Computed values

[PBE+D3(BJ)] orthorhombic W2MoReS8 [Imm2]: volume = 17.3 Å³/atom
[MACE-MPA-0+D3(BJ) (machine-learned potential)] SrTiO3 [P63/mmc]: volume = 12.4 Å³/atom; vs experiment: SrTiO3 (Pm-3m): volume = 11.91 Å³/atom (diffraction)